First-principles data

Calculations on rock-salt CaTe (space group Fm-3m) with DFT (PBE) yield a volume of 32.8 Å³ per atom. Experiment gives CaTe (Fm-3m) a volume of 31.93 Å³/atom (diffraction). With DFT (r2SCAN), we obtain for MgAl₃ (space group Cmmm) ((001) in-plane biaxial strain of -1.5%) a volume of 17.0 Å³ per atom. Calculations on Cd₂SSe (space group R3m) with MACE-MPA-0 (machine-learned potential) yield a volume of 28.2 Å³ per atom. With GFN1-xTB (tight binding), we obtain for InBAl₂P₄ (space group Pmm2) a volume of 19.9 Å³ per atom. Calculations on MoP (space group P-6m2) ((10-10) in-plane biaxial strain of -1%) with DFT (PBE) yield a volume of 14.4 Å³ per atom. When unstrained MoP (P-6m2) is measured, the volume is 14.35 Å³/atom (diffraction). Calculations on HfSiC2 (space group P63mc) (at 7.5 GPa) with PET-OMAD-S (machine-learned potential) yield a volume of 12.5 Å³ per atom. Calculations on ZrTiO₄ (space group I-4m2) with DFT (PBEsol) yield a volume of 12.8 Å³ per atom. Calculations on Sr₂ZrVO₆ (space group P4/mmm) ((001) in-plane biaxial strain of +3%) with PET-OMat-S (machine-learned potential) yield a volume of 13.8 Å³ per atom. Calculations on Al2NP (space group P3m1) (+2% biaxial strain in the (0001) plane) with DFT (r2SCAN) yield a volume of 15.4 Å³ per atom. With DFT (PBEsol), we obtain for Pt₃NiSi₄ (space group Cmc2₁) a volume of 14.2 Å³ per atom. Calculations on Hf₅FeSb₂ (space group I4/mcm) with DFT (PBE) yield a volume of 20.7 Å³ per atom. With GFN1-xTB (tight binding), we obtain for Ge3Si7 (space group R3m) a volume of 22.7 Å³ per atom.